Calculated properties

Compound, Symmetry, System, lab value, Theory, Remark, Calculated band gap E_g [eV]
ordered CdTe0.5Se0.5, P-4m2, -, -, DFT-HSE06, -, 1.31
WTe3O12, R-3c, -, -, DFT-HSE06, -, 3.78
Th2S3-type dititanium trioxide, -, start: r²SCAN, "Ti2O3 (corundum, R-3c): band gap 0.1 eV (approximate, low-temperature insulating phase)", GW (G0W0@r2SCAN), -, 0.62
ordered Sn0.5Ge0.5O2, Cmmm, start: r²SCAN, -, GW (G0W0@r2SCAN), -, 3.61
Zn2SiSe4, I-4, -, -, DFT-HSE06, -, 2.77
scandium orthotantalate, I41md, -, -, DFT-HSE06, -, 4.84
SrLa8Hf15Ir16, P-4m2, -, -, DFT-PBEsol, -, 0.00
YSbSe3, Pnma, -, -, DFT-HSE06, -, 1.35
CuScSnS3, Cmc21, -, -, DFT-HSE06, -, 1.96
CdSiAsP, Cc, -, -, DFT-HSE06, -, 1.79
Sc3In5O12, Ia-3d, -, -, DFT-HSE06, -, 3.30
GeAs4Te7, P-3m1, -, -, DFT-HSE06, -, 0.38
Tb2Ti2O5S2, I4/mmm, -, -, DFT-HSE06, 4f levels left out, 1.91
Na2HgSnS4, I-4, -, -, DFT-r2SCAN, -, 2.02
Cu2CdSn3S8, P4332, -, -, r2SCAN+rVV10, -, 0.98
Ba8W16SiO51(TeO3)7, Cm, -, -, DFT-HSE06, -, 4.04
gittinsite (CaZrSi2O7), -, -, -, DFT-HSE06, -, 6.60
Sr2GdRuO6, P21/c, -, -, DFT-HSE06, -, 2.36
MgZr3N4, I4/mmm, -, -, DFT-HSE06, -, 0.00
FeSi-type osmium monosilicide, -, -, band gap 0.34 eV (cubic), DFT-HSE06, -, 1.14
B20 RuGe, P213, -, "band gap 0.15 eV (B20 cubic, ceramic, electrical resistivity)", DFT-HSE06, -, 0.62
Hf4N, Cmce, -, -, DFT-r2SCAN, -, 0.00
Rb3AlO3, C2/m, -, -, DFT-HSE06, -, 4.29
Zn8Ta7SbO28, Cm, -, -, DD-r2SCANH with spin-orbit coupling, -, 6.05